orthorhombic Fe2 Nb1 P2 Zr1 (Pmn21), sheared by +4.5% between the [001] and [010] axes | GGA-PBEsol (remark: doubtful: the average over energy may be far from the value at the Fermi level itself, and can even change the other way) | D(E) averaged from about 0.4 eV below to about 0.4 eV above E_F: 0.655 states/eV per atom
trigonal C3 Ge1 Si3 Sn1 (P3m1) | M06-SX | D(E) averaged from about 0.4 eV below to about 0.4 eV above E_F: 0.078 states/eV per atom
monoclinic C3 Ge3 Si8 Sn2 (Pm), at a pressure of 3 GPa | r²SCAN | D(E) averaged from about 0.4 eV below to about 0.4 eV above E_F: 0.099 states/eV per atom
tetragonal Au2 Ga1 In1 Pt4 (P4/mmm) | r²SCAN | D(E) averaged from about 0.4 eV below to about 0.4 eV above E_F: 0.292 states/eV per atom
rhombohedral O12 Os1 Y6 (R-3) | optPBE-vdW | D(E) averaged from about 0.4 eV below to about 0.4 eV above E_F: 0.217 states/eV per atom | near-E_F spin polarization: 92.12 % | highest spin magnetic moment among all atomic sites: 1.366 μ_B
PtPd2Cu9 (P4/mmm), -2% uniaxial strain along [100] | GGA-PBEsol | D(E) averaged from about 0.4 eV below to about 0.4 eV above E_F: 0.427 states/eV per atom | energy difference ΔE with respect to the unstrained lattice: 1.439 meV per atom | uniaxial stress (tension positive): -1.742 GPa
monoclinic Ag1 Ca4 Pt1 (C2/c), (001) in-plane biaxial strain of +2.4% | vdW-DF | D(E) averaged from about 0.4 eV below to about 0.4 eV above E_F: 0.645 states/eV per atom
monoclinic C26H12Br4GaS14 (P21/m), (001) in-plane biaxial strain of +0.8% | rVV10 | D(E) averaged from about 0.4 eV below to about 0.4 eV above E_F: 0.059 states/eV per atom | energy difference ΔE with respect to the unstrained lattice: 0.138 meV per atom | ⟨σ_∥⟩ (tension positive): 0.125 GPa
hexagonal Ga1 Pt2 Si1 Zn4 (P-6) | r²SCAN | D(E) averaged from about 0.4 eV below to about 0.4 eV above E_F: 0.145 states/eV per atom | energy relative to the P-6m2 ordering: -17.44 meV per atom
cubic As1 Ca1 Rh1 (P213), at a pressure of 4 GPa | SCAN | D(E) averaged from about 0.4 eV below to about 0.4 eV above E_F: 0.299 states/eV per atom
Ag2AuCu5 (Amm2) | r²SCAN | D(E) averaged from about 0.4 eV below to about 0.4 eV above E_F: 0.258 states/eV per atom | energy relative to the Cmmm ordering: -9.783 meV per atom
Ta7Ni6 (R-3m) | r²SCAN | D(E) averaged from about 0.4 eV below to about 0.4 eV above E_F: 0.889 states/eV per atom | Voigt–Reuss–Hill shear modulus: 108.4 GPa | Young's modulus (Voigt–Reuss–Hill average): 281.2 GPa | second-order elastic constant C11: 396.1 GPa | second-order elastic constant C12: 147.9 GPa | second-order elastic constant C13: 146.1 GPa
Cu2Cr3TaS8 (R-3m), spins up-up-down | TM | D(E) averaged from about 0.4 eV below to about 0.4 eV above E_F: 0.184 states/eV per atom | near-E_F spin polarization: 13.68 % | highest spin magnetic moment among all atomic sites: 2.706 μ_B | ΔE relative to the FM-initialised state: -5.050 meV per Cr atom
Pt9AuSn2 (P4/mmm), +2% biaxial strain in the (001) plane | GGA-PBEsol | D(E) averaged from about 0.4 eV below to about 0.4 eV above E_F: 0.817 states/eV per atom | ⟨σ_∥⟩ (tension positive): 3.432 GPa
trigonal As2 Hf1 Pb2 Zr3 (P-3m1), 17% unlike-species pairs, P-3m1 ordering | HSE06 | D(E) averaged from about 0.4 eV below to about 0.4 eV above E_F: 0.599 states/eV per atom
Ta6Zr6PdPt3 (R3) | GGA-PBEsol | D(E) averaged from about 0.4 eV below to about 0.4 eV above E_F: 0.713 states/eV per atom
orthorhombic Hf1 N8 Ti6 Zr1 (Fmmm) | LDA (VWN) | D(E) averaged from about 0.4 eV below to about 0.4 eV above E_F: 0.407 states/eV per atom
Cr2CdC (Cm), spins 120° spiral | rVV10 | D(E) averaged from about 0.4 eV below to about 0.4 eV above E_F: 0.893 states/eV per atom
orthorhombic Ge4 Hf1 Ni4 Zr2 (Immm) | r2SCAN+rVV10 | D(E) averaged from about 0.4 eV below to about 0.4 eV above E_F: 0.400 states/eV per atom
tetragonal Ir9 Mn1 V2 (P4/mmm) | HSEsol (remark: not the ground state) | D(E) averaged from about 0.4 eV below to about 0.4 eV above E_F: 0.468 states/eV per atom | near-E_F spin polarization: 24.94 % | highest spin magnetic moment among all atomic sites: 4.025 μ_B
trigonal As6 Mo1 Ta1 W4 (P3m1), +1.6% uniaxial strain parallel to [0001] | WC | D(E) averaged from about 0.4 eV below to about 0.4 eV above E_F: 1.019 states/eV per atom
Sn4Zn2S3Se3 (C2/m), on the lattice of Pb4Zn2S3Se3 | SOGGA | D(E) averaged from about 0.4 eV below to about 0.4 eV above E_F: 0.125 states/eV per atom
Hf3ZrRu4 (Fmmm) | GGA-PBEsol | D(E) averaged from about 0.4 eV below to about 0.4 eV above E_F: 0.304 states/eV per atom | highest zone-center phonon frequency of the computed cell: 220.6 cm⁻¹ | energy relative to the Pmmm ordering: 0.122 meV per atom
orthorhombic Ag3 F8 Te1 (C222) | r²SCAN | D(E) averaged from about 0.4 eV below to about 0.4 eV above E_F: 0.463 states/eV per atom
tetragonal Ga5 Mn2 (P4/mbm), at a pressure of 6 GPa | GGA-PBEsol | D(E) averaged from about 0.4 eV below to about 0.4 eV above E_F: 0.456 states/eV per atom | near-E_F spin polarization: -21.93 % | highest spin magnetic moment among all atomic sites: 1.945 μ_B; vs expt.: Ga5 Mn2 (P4/mbm) at ambient pressure: ordered moment 1.777 μB (for Mn, neutron diffraction)
MoFeB2 (Pnma) | SG4 | D(E) averaged from about 0.4 eV below to about 0.4 eV above E_F: 0.551 states/eV per atom
Nb2Ir3Ru3 (P-3m1) | MS1 | D(E) averaged from about 0.4 eV below to about 0.4 eV above E_F: 0.925 states/eV per atom
In2Sb4N3P3 (P3m1) | r2SCAN+rVV10 | D(E) averaged from about 0.4 eV below to about 0.4 eV above E_F: 0.349 states/eV per atom
SrCuO6I (P-31c) | mBEEF | D(E) averaged from about 0.4 eV below to about 0.4 eV above E_F: 0.552 states/eV per atom
rhombohedral Al8 Ca1 Y3 (R3m) | revTPSS | D(E) averaged from about 0.4 eV below to about 0.4 eV above E_F: 0.539 states/eV per atom
orthorhombic B4 Co1 Fe7 (Amm2), at a pressure of 12 GPa | r²SCAN | D(E) averaged from about 0.4 eV below to about 0.4 eV above E_F: 0.518 states/eV per atom | near-E_F spin polarization: -33.31 % | highest spin magnetic moment among all atomic sites: 2.384 μ_B
ScPtCo2 (P4/mmm), spins 90° spiral | GGA-PBEsol | D(E) averaged from about 0.4 eV below to about 0.4 eV above E_F: 1.306 states/eV per atom | highest spin magnetic moment among all atomic sites: 1.202 μ_B | energy relative to the state initialized with parallel spins: 25.91 meV per Co atom